When Sr₃SnSe₄ (No. 221) is calculated with r²SCAN+rVV10, the average volume per atom is 29.6 Å³ per atom.
We ran r2SCAN on La₂O₃ (lanthanum oxide) (No. 220) and found that its average volume per atom is 15.9 Å³ per atom. In the lab, La2O3 (Ia-3) shows a volume of 18.62 Å³/atom (diffraction).
We ran r²SCAN+rVV10 on CrFe₃As₃ (No. 11) and found that its average volume per atom is 14.6 Å³ per atom.
When V3FeCo4 (Im-3m) is calculated with r²SCAN+rVV10, the average volume per atom is 11.8 Å³ per atom.
When ReSi₁₈(NH)₉(NH₂)N₂₀ (No. 1) is calculated with r2SCAN, the average volume per atom is 10.2 Å³ per atom.
When Mn₂MoO₆ (No. 2) is calculated with r²SCAN+U, the average volume per atom is 13.7 Å³ per atom.
We ran r2SCAN on Ru₃Si (No. 123) and found that its average volume per atom is 13.0 Å³ per atom.
We ran r²SCANh on Cs3MgInSn3 (P21/m) and found that its average volume per atom is 46.6 Å³ per atom.